Experimentally, S (Fddd) has a volume of 25.32 Å³/atom (diffraction). S (P4/mmm) was studied in PET-OMat-S (machine-learned potential), where its cell volume per atom equals 17.2 Å3/atom.